First-principles data

[DFT-HSE06] AlIn8 [I4/mmm]: calculated band gap = 0.00 eV
[r2SCAN+rVV10] ilmenite-type zinc metastannate [R-3], Mn on the Sn site, 1 out of 8: net spin moment of the cell = 3 μB, largest spin moment on one atom = 2.645 μB
[DFT (LDA)] hafnium triselenide, 2D sheet: ionization energy = 5.53 eV
[DFT-r2SCAN] Zn2Ru2YC [P4/mmm], Cl on the C site, 1 out of 4: density of states within about 0.4 eV of the Fermi level = 0.410 states/eV per atom
[DFT-HSE06] ZnMg4Ca2 (0001) [R-3m], t_film = 14.8 Å (remark: doubtful: it includes the strain energy of another functional's geometry): surface energy = 0.64 J/m²
[DFT-HSE06] ZnAg2Ca3 (100) [Cmmm], t_film = 12.8 Å: calculated band gap = 0.00 eV
[DFT-r2SCAN] Sr3V2O8 [R-3m]: volume = 14.1 Å³ per atom; vs observed: volume = 14.10 Å³/atom (diffraction)
[DFT (LDA)] Ti3C2O (010) [C2/m], t_film = 9.1 Å (remark: doubtful: it includes the strain energy of another functional's geometry): surface energy = 2.95 J/m²